* Li2(B2H7)(BH4) (Cmmm): DFT (r2SCAN) density 0.64 g/cm3, atomisation energy per atom 3.24 eV atom⁻¹
* tetragonal BaMg₂Sn (P4/nmm): DFT (r2SCAN) formation energy from the elements -0.50 eV atom⁻¹
* orthorhombic ruthenia (Pbcn): DFT (r2SCAN) density 7.12 g/cm3, atomisation energy per atom 5.14 eV atom⁻¹, DOS at the Fermi level 0.207 per eV per atom; vs experiment: RuO2 (P42/mnm): cohesive energy = 5.02 eV per atom (heats of formation); RuO2 (rutile, P42/mnm): density = 6.97 g/cm³
* AgTiNbO5 (Cm): DFT (r2SCAN) atomic volume 12.2 Å³ per atom
* tetragonal YCF₇ (I4/mcm): r2SCAN+rVV10 total magnetic moment per atom 0.00 μB/atom
* monoclinic La₂FeRhTe₆ (P2/c): r2SCAN+rVV10 maximum local moment m_max 3.16 Bohr magnetons, magnetisation μ0M 0.00 T, Fermi-level spin polarization magnitude 0.00 %, energetic preference for ferromagnetism over the lowest-lying alternative ordering -63 meV per magnetic atom
* TeO3 (Fd-3m): DD-r2SCANH with spin-orbit coupling calculated energy band gap 3.69 eV; vs experiment: TeO3 (R-3c): optical gap = 3.1 eV (at an unstated temperature, by diffuse reflectance)
* monoclinic NbCo₂As₃ (P2₁/c): r2SCAN+rVV10 calculated energy band gap 0.00 eV
* monoclinic CuAuSe₂ (C2/m): hybrid DFT (HSE06) calculated energy band gap 0.00 eV
* monoclinic Sr₄Y₄Mn₂Fe₃Zr₃O₂₄ (Cc): DFT (r2SCAN) total magnetic moment per atom 0.00 μB/atom
* orthorhombic Pa₂CrSi₂ (Pbam): DFT (r2SCAN) atomic volume 19.2 Å³ per atom
* cubic V₂SiO₄ (Fd3̄m), double counting: following, bands: pbesol, kelvin: 600: PBEsol+DMFT at 600 K, paramagnetic calculated energy gap of the paramagnetic state from dynamical mean-field theory 2.2 eV, maximum single-axis long-lived local moment of the paramagnetic phase from DMFT 2.87 Bohr magnetons, largest unscreened (instantaneous) local moment along one axis within DMFT 2.96 Bohr magnetons
* rhombohedral Na₃FeMo₂O₉ (R3m): r2SCAN+U bulk modulus K 65 GPa
* cubic LaNiSb (F4̄3m): HSEsol calculated smallest direct gap 1.38 eV, calculated SOC-corrected band gap 0.62 eV, density 7.65 g/cm3, energy above the convex hull of competing phases 17 meV/atom
* monoclinic KFeSeS (Cc): r2SCAN+rVV10 atomic volume 25.6 Å³ per atom
* MnAs (P213), no spin: DFT (r2SCAN) calculated energy band gap 0.46 eV; vs experiment: MnAs (P63/mmc): band gap = 0 eV (a metal, no gap)
* orthorhombic LaZnSiSb (Cmcm): r2SCAN+rVV10 total magnetic moment per atom 0.00 μB/atom
* monoclinic SrLaAl (P2/m): DFT (r2SCAN) maximum local moment m_max 0.15 Bohr magnetons, magnetisation μ0M 0.00 T, Fermi-level spin polarization magnitude 0.00 %, energetic preference for ferromagnetism over the lowest-lying alternative ordering -22 meV per magnetic atom
* (210) cubic Ba₂LaPaO₆ surface (Fm3̄m): DFT (r2SCAN) surface energy σ 0.74 J m⁻²
* monoclinic Mn₆Ga₂Ge (C2/m): DFT (r2SCAN) density 6.93 g/cm3, energy above the convex hull of competing phases 28 meV/atom, atomisation energy per atom 3.38 eV atom⁻¹, DOS at the Fermi level 0.60 per eV per atom
* cubic MgCo₂Sn (Fm3̄m), double counting: fixed, bands: pbesol, kelvin: 600: PBEsol+DMFT at 600 K with a fixed double counting smaller of the magnetic-ion shares of the valence and conduction band edge states in DMFT, taken as 0 when no gap exists or a wide band sets it 0.00 %
* orthorhombic MnPdAs (Pnma): DFT (r2SCAN) formation energy from the elements -0.43 eV atom⁻¹
* tetragonal HgBeSe₂ (I4̄2d): hybrid DFT (HSE06) calculated smallest direct gap 1.90 eV
* CaZn3Fe8O16 (C2), (10-1) surface: r2SCAN+U surface energy σ 1.10 J m⁻²